Computed values

DFT-PBEsol run on Pb3GeO (Pm-3m, no. 221) finished: average volume per atom = 24.0 Å³ per atom
DFT-HSE06 run on B20 CrGe, pressure: 9 GPa (remark: doubtful) finished: average volume per atom = 13.2 Å³ per atom
PET-OMAD-S (machine-learned potential) run on Ir2VTiY (I-4m2, no. 119) finished: average volume per atom = 18.1 Å³ per atom
DFT-PBEsol run on Ag4PtCu3 (C2/m) finished: average volume per atom = 14.6 Å³ per atom
PET-OMat-S (machine-learned potential) run on wurtzite MgS (P63mc) finished: average volume per atom = 23.1 Å³ per atom; vs experimental value: MgS (Fm-3m): volume 17.61 Å³/atom (diffraction)
DFT-r2SCAN run on SnMnCu2S4 (Aem2, no. 39) finished: average volume per atom = 20.5 Å³ per atom
DFT-PBEsol run on NbV2CrN4 (Cmmm) finished: average volume per atom = 9.0 Å³ per atom
optB88-vdW run on Bi2CF2 (P-3m1, no. 164) finished: average volume per atom = 17.6 Å³ per atom
DFT-HSE06 run on CrMoPAs3 (Cm) finished: average volume per atom = 15.0 Å³ per atom
DFT-r2SCAN run on ordered Mg0.4Zn0.6S (Imm2, no. 44) finished: average volume per atom = 20.7 Å³ per atom
MS0 run on Rh3Ca2P (R-3m, no. 166) finished: average volume per atom = 16.8 Å³ per atom
DFT-PBEsol run on InI (Fm-3m, no. 225) finished: average volume per atom = 39.3 Å³ per atom; vs experimental value: InI (Cmcm): volume 37.35 Å³/atom (diffraction)
HSE03 run on Pd5CoC2 (C2, no. 5) finished: average volume per atom = 12.4 Å³ per atom
MACE-MPA-0+D3(BJ) (machine-learned potential) run on ordered Sn0.25Si0.75O2 (C2, no. 5) finished: average volume per atom = 15.1 Å³ per atom
PET-OMat-S (machine-learned potential) run on GaAlCo2Ta8 (P422, no. 89), (001) in-plane biaxial strain of -2% finished: average volume per atom = 16.1 Å³ per atom
r2SCAN+D3(BJ) run on RuN3O3Br (P63mc, no. 186) finished: average volume per atom = 18.4 Å³ per atom
DFT-r2SCAN run on CdLaCa (I4mm, no. 107) finished: average volume per atom = 33.3 Å³ per atom
PET-OMat-S (machine-learned potential) run on Co6Ni2AgAl6 (Fmmm) finished: average volume per atom = 12.3 Å³ per atom
PET-OMat-S (machine-learned potential) run on IrKS2 (P63/mmc, no. 194) finished: average volume per atom = 20.4 Å³ per atom
DFT-r2SCAN run on AlAg4Sc5 (P4/mmm, no. 123), (100) in-plane biaxial strain of -0.75% finished: average volume per atom = 19.7 Å³ per atom
r2SCAN+rVV10 run on C16H8Br2As2O2 (P21/c) (remark: doubtful: the cells may differ in a second way, such as a distortion that only some of them made, so their differences needn't come from the stated change) finished: average volume per atom = 11.7 Å³ per atom
PET-MAD-S 1.6 (machine-learned potential) run on Ru6Ti2C (Fm-3m, no. 225) finished: average volume per atom = 13.3 Å³ per atom
DFT-PBEsol run on Al2HgCu2S5 (Cm, no. 8) finished: average volume per atom = 19.5 Å³ per atom
DFT-PBEsol run on SrCd6ZnAg3 (Amm2), at 4 GPa finished: average volume per atom = 20.2 Å³ per atom
PET-OMAD-S (machine-learned potential) run on MgHg2Zn3Te6 (Pmm2), at 1 GPa finished: average volume per atom = 30.3 Å³ per atom
DFT (LDA) run on MoSe3 (Imma, no. 74) finished: average volume per atom = 22.2 Å³ per atom
DFT-HSE06 run on K2TeI2Br2 (P42/mnm, no. 136) finished: average volume per atom = 42.2 Å³ per atom
DFT-HSE06 run on La2S2HF (P-6m2, no. 187) finished: average volume per atom = 18.8 Å³ per atom
DFT-PBEsol run on La2Ru2CPb2 (C2/m, no. 12) finished: average volume per atom = 22.3 Å³ per atom
DFT-r2SCAN run on ZnHg2MgTe4 (I-4, no. 82) finished: average volume per atom = 33.1 Å³ per atom
SevenNet-0 (machine-learned potential) run on CeIrGa3 (I4mm) (remark: doubtful: it relaxed to a cell whose proportions differ from the given one's by over 8%) finished: average volume per atom = 19.7 Å³ per atom
DFT-r2SCAN run on Zn2Cd2MgO5 (P1, no. 1), (001) in-plane biaxial strain of -2% finished: average volume per atom = 13.3 Å³ per atom